crystal  space group  method  result  experiment
lead uranate  Pbcm  HSE06  calculated minimum direct band gap 3.33 eV; calculated band gap including spin-orbit coupling 2.92 eV; density ρ 9.19 g/cm3; energy above the convex hull of competing phases -38 meV atom⁻¹  -
Zn₂NiSeO₆  R3  r²SCAN+U  calculated minimum direct band gap 1.33 eV  -
KLuZnTe₃  Cmcm  HSE06  calculated minimum direct band gap 2.07 eV  -
Mg2CdSe3  Cc  PBE0  calculated minimum direct band gap 3.47 eV; density ρ 4.06 g/cm3; energy above the convex hull of competing phases 5 meV atom⁻¹  -
Tl4SnTe3  I4/mcm  HSE06  calculated minimum direct band gap 0.22 eV; calculated band gap including spin-orbit coupling 0.06 eV  -
Sr₃Sc₂O₆  I4/mmm  HSE06  calculated minimum direct band gap 4.06 eV; calculated band gap including spin-orbit coupling 4.06 eV  -
Bi₃AsTe₆  R3m  HSE06  calculated minimum direct band gap 0.81 eV; calculated band gap including spin-orbit coupling 0.10 eV  -
RbLiSe  P4/nmm  HSE06  calculated minimum direct band gap 3.45 eV  -
zirconium silicate  I4₁/amd  r²SCAN0  calculated minimum direct band gap 8.03 eV; density ρ 4.71 g/cm3; energy above the convex hull of competing phases -43 meV atom⁻¹  density = 4.7 g/cm³ (α)
Cs₂PbNb₆Cl₁₈  R-3  HSE06  calculated minimum direct band gap 1.62 eV; calculated band gap including spin-orbit coupling 1.55 eV  -
AgCu2PSe4  I-42m  HSE06  calculated minimum direct band gap 1.40 eV; calculated band gap including spin-orbit coupling 1.36 eV; density ρ 5.47 g/cm3; energy above the convex hull of competing phases -3 meV atom⁻¹  -
Si₂BP  I-42d  HSE06  calculated minimum direct band gap 0.94 eV; density ρ 2.69 g/cm3; energy above the convex hull of competing phases 48 meV atom⁻¹  -
rock-salt PbTe  Fm-3m  HSE06  calculated minimum direct band gap 1.15 eV  smallest direct gap = 0.32 eV (rocksalt, 300 K)
K₄UO₅  I4/m  HSE06  calculated minimum direct band gap 4.30 eV; calculated band gap including spin-orbit coupling 3.85 eV; density ρ 4.21 g/cm3; energy above the convex hull of competing phases 25 meV atom⁻¹  -
CsLi₂BS₃  Pnma  HSE06  calculated minimum direct band gap 4.25 eV  -
ordered Mg₀.₅Zn₀.₅SiP₂  I-4  HSE06  calculated minimum direct band gap 2.02 eV; density ρ 2.80 g/cm3; energy above the convex hull of competing phases 13 meV atom⁻¹  -
gallium niobate  Cmmm  HSE06  calculated minimum direct band gap 3.08 eV; calculated band gap including spin-orbit coupling 3.08 eV  -
CuZnF5  P21/c  r2SCAN  calculated minimum direct band gap 1.45 eV  -
ordered Hg₀.₇₅Cd₀.₂₅Se  Pmn2₁  HSE06+D3  calculated minimum direct band gap 0.34 eV; calculated band gap including spin-orbit coupling 0.22 eV; density ρ 7.62 g/cm3; energy above the convex hull of competing phases 8 meV atom⁻¹  -
anti-K2NiF4-type Ca₄Bi₂O  -  HSE06  calculated minimum direct band gap 1.76 eV; calculated band gap including spin-orbit coupling 0.88 eV  -
stannite CuZn2GaSe4  I-42m  HSE06+D3  calculated minimum direct band gap 1.95 eV; calculated band gap including spin-orbit coupling 1.87 eV; density ρ 5.55 g/cm3; energy above the convex hull of competing phases 3 meV atom⁻¹  -
BeZnSi₂As₄  I-4  HSE06  calculated minimum direct band gap 1.77 eV; calculated band gap including spin-orbit coupling 1.66 eV; density ρ 4.42 g/cm3; energy above the convex hull of competing phases 13 meV atom⁻¹  -
Ga₂SiTe  P-4m2  HSE06  calculated minimum direct band gap 1.71 eV; calculated band gap including spin-orbit coupling 0.68 eV  -
CdSbP  I2₁2₁2₁  HSE06+D3  calculated minimum direct band gap 1.60 eV; calculated band gap including spin-orbit coupling 0.50 eV; density ρ 5.95 g/cm3; energy above the convex hull of competing phases 62 meV atom⁻¹  -
SrMg₂Bi₂  P-3m1  HSE06  calculated minimum direct band gap 1.06 eV; calculated band gap including spin-orbit coupling 0.41 eV  -
Pb2MgTeO6  Fm-3m  HSE06  calculated minimum direct band gap 4.22 eV; calculated band gap including spin-orbit coupling 3.82 eV; density ρ 8.67 g/cm3; energy above the convex hull of competing phases 25 meV atom⁻¹  -
CdZn4Se5  I-4m2  HSE06  calculated minimum direct band gap 2.17 eV; calculated band gap including spin-orbit coupling 2.03 eV  Cd0.2Zn0.8Se (alloy, zincblende, F-43m): band gap = 2.37 eV (film, 300 K, spectroscopic ellipsometry)
Mg₃Nb₂O₈  R-3m  HSE06  calculated minimum direct band gap 6.16 eV; calculated band gap including spin-orbit coupling 6.07 eV  -
potassium orthovanadate  I-42m  HSE06  calculated minimum direct band gap 5.19 eV; density ρ 2.38 g/cm3; energy above the convex hull of competing phases 50 meV atom⁻¹  -
Zn4Se3S  I-42m  r2SCAN  calculated minimum direct band gap 2.03 eV  -
Ag₃InGa₂Se₆  I-4  r²SCAN+rVV10  calculated minimum direct band gap 0.68 eV  -
Na3InO3  P21/c  HSE06  calculated minimum direct band gap 3.12 eV; calculated band gap including spin-orbit coupling 3.11 eV  -